DFT results

| formula | symmetry | functional | result | measured |
|---|---|---|---|---|
| SnMnBa2O6 | Fm-3m | r2SCAN+U | average electron effective mass 0.45 m0 | - |
| K3As2Br6Cl3 | P-3m1 | r2SCAN + SOC | VB spin splitting 0.00 meV; VB spin-splitting coefficient α 0.00 eV Å; conduction-band spin splitting 0.00 meV; k-linear conduction-band spin-splitting coefficient 0.00 eV Å | - |
| BYNO | I4/m | hybrid DFT (HSE06) | calculated bandgap 4.6 eV | Ba2YNbO6 (Fm-3m): band gap = 3.8 eV (powder, diffuse reflectance) |
| ZrInKCl6 | P-31c | hybrid DFT (HSE06) | calculated minimum direct band gap 3.26 eV; calculated band gap with SOC 3.07 eV | - |